Computed values

formula, symmetry, case, functional, remark, volume [Å³ per atom], experiment
SnPtS₂Se₂, No. 164, under biaxial strain of +1% in the (0001) plane, HSE06+D3(BJ), -, 21.0, -
strontium magnesium titanium oxide (SrMg₂Ti₂O₇), No. 44, -, rigid-ion Morse (force field), doubtful, 11.2, -
Cd₅ZnSeS₃Te₂, No. 8, -, DFT-HSE06, -, 28.1, -
2H-tin(IV) sulfide, -, -, PET-OMAD-S+D3(BJ) (machine-learned potential), -, 21.0, -
ordered Mg₀.₅Cd₁.₅SnO₄, No. 166, -, DFT-PBEsol, -, 13.2, -
wurtz-stannite Ag₂CdSiS₄, -, under biaxial strain of +0.8% in the (010) plane, PBEsol+D3, -, 21.1, -
ordered Cs₀.₅K₀.₅AuSe, No. 38, -, DFT-r2SCAN, -, 34.1, -
ordered In₀.₂Ga₀.₈P₀.₂As₀.₈, No. 160, at 2 gigapascals, r²SCAN+D4, -, 22.5, -
Mg2PtRhCu4, I4/mmm, -, DFT-PBEsol, -, 13.2, -
B3N2P, I-4m2, at 5 GPa, rSCAN, -, 7.5, -
yttrium scandium carbide (YScC), No. 10, +1.6% uniaxial deformation along [010], DFT-HSE06, -, 20.5, -
SnPbSi₂Te₆, No. 149, -, rVV10, -, 33.2, -
BaNiO₃ (barium nickelate), No. 221, -, DFT-r2SCAN, -, 12.0, BaNiO3 (P63mc): volume = 13.20 Å³/atom (diffraction)
GeSiC, No. 156, -, PET-OMat-S (machine-learned potential), -, 14.3, -
ordered In₀.₅Al₀.₅As₀.₇₅Sb₀.₂₅, No. 160, +3% uniaxial deformation along [11̄00], PET-OMat-S (machine-learned potential), -, 28.4, -
Sr-Pt-Cu compound SrPt₃Cu₂, No. 191, -, DFT-HSE06, -, 17.6, -